{"formula": "AuBS2", "sg": "P21", "xc": "PBEsol", "theoretical band gap [eV]": 0.75}
{"formula": "Fe2PtNi(10-10) surface", "sg": "R-3m", "case": "thickness t = 6.0 Å", "xc": "HSE06", "remark": "doubtful: it includes the strain energy of another functional's geometry", "specific surface energy [J m-2]": 1.75}
{"formula": "gersdorffite-Pca21 (nickel arsenic sulfide)", "xc": "LDA", "density of electronic states g(E) within roughly 0.4 eV on either side of the Fermi level [states/eV per atom]": 0.551}
{"formula": "IrCo7Ni2(100) surface", "sg": "C2/m", "case": "thickness t = 12.5 Å", "xc": "r2SCAN", "density of electronic states g(E) within roughly 0.2 eV on either side of the Fermi level [states/eV per atom]": 0.974, "DOS spin polarization near E_F [%]": -61.57, "largest local magnetic moment (spin contribution) [μB]": 2.102}
{"formula": "In2Al2PSb3", "sg": "P1", "case": "Ge replacing Sb (site 2 of 3), 1 of 12 replaced", "xc": "LDA", "remark": "doubtful: it includes the strain energy of another functional's geometry", "ΔE_sub [eV]": 0.67}
{"formula": "TaWSSe3", "sg": "Cm", "case": "vanadium replacing Ta (next to 1 S and 5 Se), 1 of 4 replaced", "xc": "rVV10", "a-axis lattice constant [angstrom]": 26.47, "unit-cell parameter b [angstrom]": 3.379, "lattice constant c [angstrom]": 5.846, "mean distance between the dopant and its 6 nearest neighbours [angstrom]": 2.539, "relative variation of the volume per atom [%]": -0.914}
{"formula": "Ac2PH2Br", "sg": "P-3m1", "case": "neutral O interstitial, 24-atom cell, from the pure elements", "xc": "r2SCAN", "formation enthalpy [eV]": -3.73}
{"formula": "ZnVO3(001) surface", "sg": "P-1", "case": "thickness t = 10.0 Å", "xc": "PBEsol", "electron affinity (EA) [eV]": 4.58}
{"formula": "Au12AgZn3", "sg": "P4/mmm", "case": "neutral vacancy on the Au sublattice (site 2 of 5), 32-atom supercell", "xc": "r2SCAN", "density of electronic states g(E) within roughly 0.4 eV on either side of the Fermi level [states/eV per atom]": 0.272}
{"formula": "Hg2Zn3Se3Te2", "sg": "Cm", "xc": "HSE06", "a-axis lattice constant [angstrom]": 14.23, "unit-cell parameter b [angstrom]": 4.277, "lattice constant c [angstrom]": 10.48, "density [g/cm^3]": 6.516, "average nearest-neighbor distance [angstrom]": 2.552, "β (conventional cell) [deg]": 119.5}
{"formula": "Pd12GaSb3", "sg": "P4/mmm", "case": "neutral Pd on the Sb site (site 2 of 2), 32-atom cell, μ_i = μ_i(pure element)", "xc": "r2SCAN", "formation enthalpy [eV]": 0.98}
{"formula": "LaAgCu(001) surface", "sg": "C2/m", "case": "thickness t = 11.5 Å", "xc": "HSEsol", "density of electronic states g(E) within roughly 0.2 eV on either side of the Fermi level [states/eV per atom]": 0.521}
{"formula": "IrCuZnGa(100) surface", "sg": "I-4m2", "case": "thickness t = 5.7 Å", "xc": "MACE-MPA-0 (machine-learned potential)", "specific surface energy [J m-2]": 1.27}
{"formula": "RhPd2In6(11-20) surface", "sg": "P-3m1", "case": "thickness t = 6.7 Å", "xc": "r2SCAN", "specific surface energy [J m-2]": 0.94}
{"formula": "Pb3CdSSe3", "sg": "Imm2", "case": "freestanding sheet, layer count 1", "xc": "optB88-vdW", "remark": "doubtful", "IP [eV]": 4.74}
{"formula": "NbTi2C3", "sg": "P-3m1", "xc": "OFR2", "density of electronic states g(E) within roughly 0.2 eV on either side of the Fermi level [states/eV per atom]": 0.278}
{"formula": "NbIrPb", "sg": "F-43m", "xc": "PBEsol", "longitudinal wave velocity of the polycrystalline aggregate [km s⁻¹]": 4.348, "transverse elastic wave velocity in the polycrystal [km s⁻¹]": 2.095, "Debye temperature from elastic constants [K]": 256.6}
{"formula": "V2TiO5", "sg": "Cmcm", "case": "(001) surface, 4.9 Å film", "xc": "PBEsol", "magnetization M [μ_B/atom]": 0.50}
{"formula": "CsI2Br (cesium bromodiiodide)", "sg": "Pnma", "case": "(010)-oriented surface, thickness t = 13.1 Å", "xc": "TM", "IP [eV]": 5.84}
{"formula": "PaP2 (protactinium diphosphide)", "sg": "P4/nmm", "xc": "LDA+SOC", "density of electronic states g(E) within roughly 0.4 eV on either side of the Fermi level [states/eV per atom]": 0.840}
{"formula": "Y2GaSnGe", "sg": "P21/m", "case": "neutral vacancy on the Ga sublattice, 30-atom supercell", "xc": "SOGGA", "density of electronic states g(E) within roughly 0.4 eV on either side of the Fermi level [states/eV per atom]": 0.545}
{"formula": "beta-zirconium molybdate", "xc": "HSE12", "theoretical largest eigenvalue gap in the neighborhood of the Fermi level [eV]": 4.814, "theoretical gap between the highest occupied and lowest unoccupied levels [eV]": 4.814}
{"formula": "LiBaAlF6(11-20) surface", "sg": "P312", "case": "thickness t = 7.7 Å", "xc": "SCAN+rVV10", "electron affinity (EA) [eV]": 1.40}
{"formula": "anti-bixbyite magnesium nitride", "case": "Ge replacing Mg, 1 of 24 replaced", "expt.": "undoped Mg3N2 (Ia-3): band gap = 2.8 eV", "xc": "HISS", "remark": "doubtful", "theoretical largest eigenvalue gap in the neighborhood of the Fermi level [eV]": 1.645}